At the PBE level, AgNi2Al [F-43m] (at 12 GPa) shows a near-Fermi-level density of states (DOS, window half-width ≈ 0.2 eV) of 0.564 states/eV per atom and an average Fermi velocity of 5.684 10⁵ m/s. According to PBE+D3(BJ), 2H-tin(IV) sulfide has an average volume per atom of 23 A^3/atom. At the PBE level, rhombohedral germanium monoselenide shows an average volume per atom of 23 A^3/atom. In the lab, GeSe (Pnma) shows a volume of 22.91 Å³/atom (diffraction). According to PBE, LiBiO3 [R-3c] has a computed smallest valence-to-conduction band gap at the same k-point of 0.651 eV. Experimentally, LiBiO3 (Pccn) has an optical gap of 1.7 eV (diffuse reflectance). According to r2SCAN, hexagonal palladium(II) selenide [#194] (+2% uniaxial deformation along [0001]) has an average volume per atom of 19 A^3/atom. As measured, unstrained PdSe (P42/mbc) has a volume of 19.50 Å³/atom (153 K, diffraction). According to PBEsol, orthorhombic Ni$_2$CoFe [#47] (remark: not the ground state) has a magnetic moment of 0.0 μB/atom. At the PET-MAD-S 1.6 (machine-learned potential) level, hexagonal HgK$_2$As [#194] shows an average volume per atom of 31 A^3/atom. According to PBE+D3, monoclinic ZnMg$_5$O$_6$ [#10] (uniaxial ε_[001] = -3.6%, ε$_⊥$ = 0) has a computed E$_{gap}$ of 3.5 eV. According to HSE03, monoclinic Ti$_3$ZrO$_8$ [#3] has a computed E$_{gap}$ of 4.1 eV. According to WC, cubic NbTiBaKO$_6$ [#216] (remark: doubtful: it includes the strain energy of another functional's geometry) has an E$_f$ of -2.9 eV/atom. According to LDA, tetragonal Sn$_2$CuAg [#99] has an E$_f$ of 0.1 eV/atom. At the PW91 level, SrRuO3 [I4/mcm] (+2.25% biaxial strain in the (001) plane, other dimensions held) shows a near-Fermi-level density of states (DOS, window half-width ≈ 0.2 eV) of 0.516 states/eV per atom, a near-E$_F$ spin polarization of -26.52 % and a highest spin magnetic moment among all atomic sites of 1.122 Bohr magnetons. As measured, unstrained SrRuO3 (Pnma) has an ordered moment of 1.4 μB (for Ru, neutron powder diffraction). According to PBE, a 2D slab of MoWSe$_4$ (biaxially strained in plane by -1.6%) (remark: doubtful) has a conduction-band effective mass of 0.67 m0. At the LAK level, cubic Ti$_2$SrPbO$_6$ [#225] shows a computed smallest valence-to-conduction band gap at the same k-point of 2.551 eV. According to PBE0@PBE, monoclinic AlGaO$_3$ [#8] (biaxial ε$_∥$ = -0.8%, (100) plane) has a computed E$_{gap}$ of 5.9 eV. As measured, AlGaO3 (alloy, R-3c) has a band gap of 6.45 eV (film, XPS energy-loss onset). According to LDA, fcc lanthanum has an average volume per atom of 32 A^3/atom. Measurements on La (Fm-3m) find a volume of 37.13 Å³/atom (diffraction).